Computed values

According to r2SCANh, rhombohedral Ba3O9W2 (R-3c) has a volume of 15 Å³/atom. Experiment gives it a volume of 14.80 Å³/atom (diffraction).